At the WC level, orthorhombic NiCo2Sn2 (space group Pmma, orthorhombic) shows an average DOS within approximately ±0.2 eV of the Fermi level of 0.764 states/eV per atom, a degree of spin polarisation around E_F of -5.84 % and a largest on-site spin moment of 0.295 μ_B.

According to r2SCAN50, AgCdSbS4 (space group C2) (C2 order) has a calculated E_gap of 3.4 eV.

According to HSE06, scheelite lutetium niobate (space group I41/a, tetragonal) (+2.4% biaxial strain in the (001) plane, other dimensions held) has a mean nearest-neighbor separation of 1.953 Å, a smallest first-neighbour distance of niobium of 1.871 Å and a maximum first-shell bond length around niobium of 1.871 Å.

According to PET-OMat-S (machine-learned potential), TaAgCu (space group P4/nmm) (-0.5% uniaxial strain along [100]) has a mean atomic volume of 16 Å3/atom.

At the LDA level, Ni3AgIn4 (space group P4/mmm) (P4/mmm order with 33% unlike pairs) shows an average DOS within approximately ±0.4 eV of the Fermi level of 0.424 states/eV per atom.

According to PET-OMat-S (machine-learned potential), monoclinic Mg3Sc2Co2 (space group C2/m, monoclinic) (-2.4% uniaxial strain along [001]) has a mean atomic volume of 19 Å3/atom.

At the N12 level, tetragonal B5PBi2Sb2 (space group I-4m2, tetragonal) (remark: doubtful: it includes the strain energy of another functional's geometry) shows a formation energy of 0.5 eV per atom.

According to LDA, chalcopyrite copper gallium sulfide (-2.4% biaxial strain in the (110) plane) has a mean atomic volume of 18 Å3/atom. In the lab, unstrained CuGaS2 (I-42d) shows a volume of 18.75 Å³/atom (diffraction).

At the PET-OMat-S (machine-learned potential) level, Zr3Pt4As4 (space group I-42m) (remark: without LO-TO splitting) shows an ω_max(Γ) of 230 cm⁻¹.

At the rev-vdW-DF2 level, hexagonal MoSTe (space group P63mc, hexagonal) shows a Voigt–Reuss–Hill shear modulus of 38.25 GPa, a VRH-averaged elastic modulus E of 92.26 GPa, an elastic constant C11 of 170.9 GPa, an elastic constant C12 of 40.33 GPa and an elastic constant C13 of 13.73 GPa.

According to HSE06, Co4Al3Si (space group R3) has a mean atomic volume of 11 Å3/atom.

According to PBEsol, tetragonal AgBiOSe (space group P4/nmm, tetragonal) has a formation energy of -0.7 eV per atom.